Calculated properties

crystal, symmetry, case, method, result, experiment
W2Ni3Si Laves phase, -, -, DFT-r2SCAN, volume 12.0 Å3/atom, -
KAlTiGeO6, C2, -, "derived from HSE06, and from the study of self-trapping (r2SCAN, with the carrier's self-interaction removed), with any spin-orbit correction", "theoretical bandgap with any SOC correction, minus the depth of the electron polaron level 3.48 eV", -
tetragonal NaBeN, I4_1/acd, -, DFT-r2SCAN, theoretical band-gap energy 1.71 eV, -
rhombohedral Zn11Fe6Sn6O32, R32, -, r2SCAN+U, bulk modulus B 158 GPa, -
orthorhombic CaNb2O6 (calcium metaniobate), Pbcn, -, DFT-r2SCAN, enthalpy of formation -3.14 eV atom⁻¹, "formation enthalpy -2664 kJ/mol, or -3.068 eV/atom (powder, 298.15 K)"
triclinic GaAlAs2O8, P-1, -, r2SCAN+rVV10, electron effective mass m* 0.32 m0, -
orthorhombic Mg3V2O8 (magnesium orthovanadate), Cmce, -, DFT-HSE06, enthalpy of formation -2.68 eV atom⁻¹, -
tetragonal Ti3BeGe4Sb2, P4/nmm, -, DFT-r2SCAN, crystal density 6.76 g/cm^3; E_hull (compound itself excluded from the hull) 16 meV atom⁻¹; crystal binding energy relative to isolated atoms 4.24 eV atom⁻¹; N(E_F) 0.29 per eV per atom, -
triclinic Zn23Be2S24, P1, -, DFT-r2SCAN, rigidity modulus 36 GPa; elastic modulus 94 GPa, -
orthorhombic LiH2AsO4 (lithium dihydrogen arsenate), Pna2_1, -, r2SCAN+D4, rigidity modulus 17 GPa; elastic modulus 44 GPa, -
monoclinic Rh2Te2O6(TeO3), Cc, -, DFT-r2SCAN, rigidity modulus 49 GPa; elastic modulus 128 GPa, -
cubic KPt2, Fd-3m, -, DFT-r2SCAN, enthalpy of formation -0.28 eV atom⁻¹, -
hexagonal Sc2Zr7N10, P6_3/mmc, -, DFT-r2SCAN, bulk modulus B 225 GPa, -
tetragonal YFe2Si2, I4/mmm, elements: metals, DFT-r2SCAN, E_form of the lowest-energy stoichiometric antisite pair 2.37 eV, -
Ca3V2O8, R-3c, -, DFT-r2SCAN, net magnetic moment μ 0.00 μB/atom, -
hexagonal BaGd4Si3O13, P6_3, -, "r2SCAN+U ΔSCF, scaled to measurement", Ce³⁺ 4f→5d_1 excitation energy 3.82 eV, -